At the PBEsol level, a (110) slab of AgSnSb (silver tin antimonide) (F-43m) (9.5 Å film) (remark: doubtful) shows an electron work function of 4.48 eV.
According to HSE06, a (11-20) slab of PtAgCu₅Al intermetallic (R3m) (10.4 Å film) has an electron work function of 4.68 eV.
At the LDA level, a (100) slab of SrMgZnGa₂ intermetallic (I-4m2) (8.7 Å film) shows an electron work function of 3.67 eV.
At the PBEsol+D3(BJ) level, a sheet of GeSeTe (C2/m) (1 layer) shows an electron work function of 4.71 eV.
According to PBEsol, the (10-10) surface of Rb2LiTiCl6 (P-3m1) (18.1 Å film) has an electron work function of 3.38 eV.
According to PBEsol, a (001) slab of MnPd₁₀ intermetallic (C2/m) (11.8 Å film) has an electron work function of 4.88 eV.
According to HSE06, a (110) slab of Heusler NbCo₂Al (4.2 Å film) (remark: doubtful) has an electron work function of 4.58 eV.
At the r²SCAN level, a (100) slab of ScRu₄Sn₃ intermetallic (I4/mmm) (6.7 Å film) shows an electron work function of 4.49 eV.
According to r²SCAN, a (001) slab of MgScZr intermetallic (P4/nmm) (13.4 Å film) has an electron work function of 3.38 eV.
At the HSE12s level, the (10-10) surface of PdNi5 (P-62m) (7.5 Å film) (remark: doubtful) shows an electron work function of 4.02 eV.
At the optB86b-vdW level, the (100) surface of La2NTe (P4/nmm) (9.4 Å film) shows an electron work function of 2.75 eV.
At the HSE06 level, a (100) slab of BaZn₂Bi₂ intermetallic (I4/mmm) (10.0 Å film) shows an electron work function of 3.68 eV.
According to PBEsol, a (11-20) slab of ScAgSn intermetallic (P-6m2) (4.7 Å film) has an electron work function of 4.34 eV.
According to r²SCAN, a (100) slab of Zr₂VSi₂ (zirconium vanadium silicide) (P4/mbm) (13.3 Å film) has an electron work function of 3.63 eV.
At the HSE06 level, a (100) slab of BaInP (barium indium phosphide) (P4/nmm) (11.3 Å film) shows an electron work function of 3.30 eV.
According to r2SCAN+rVV10, a (100) slab of MgLa₂Y intermetallic (I-4m2) (7.4 Å film) has an electron work function of 3.07 eV.
At the BEEF-vdW level, a (110) film of LaCu₂ intermetallic (about 13 Å thick, with Ge for the outermost Cu) shows an electron work function of 3.78 eV.
When BaCu (P63/mmc) is measured, the work function is 2.5 eV. According to PBEsol, the (11-20) surface of BaCu (R-3m) (4.4 Å film) has an electron work function of 2.59 eV.
According to PBEsol, a (010) slab of W₂Mo₂Co intermetallic (Cm) (9.4 Å film) (remark: doubtful) has an electron work function of 4.04 eV.
According to r²SCAN, a (10-10) slab of Sc₃Rh₂PdGa₃ intermetallic (P-62m) (18.6 Å film) has an electron work function of 3.87 eV.
At the vdW-DF-C09 level, a (110) slab of Ti₂CrCo intermetallic (Fm-3m) (6.3 Å film) shows an electron work function of 4.12 eV.
At the HSE06 level, a (101) slab of ScZr₄Cu intermetallic (P4/mmm) (12.3 Å film) shows an electron work function of 3.26 eV.
According to r²SCAN, a (100) slab of BaAgSn intermetallic (P4/nmm) (12.2 Å film) has an electron work function of 3.02 eV.
According to optB88-vdW, the (10-10) surface of Mo3Co3Al2 (R32) (10.0 Å film) has an electron work function of 4.43 eV.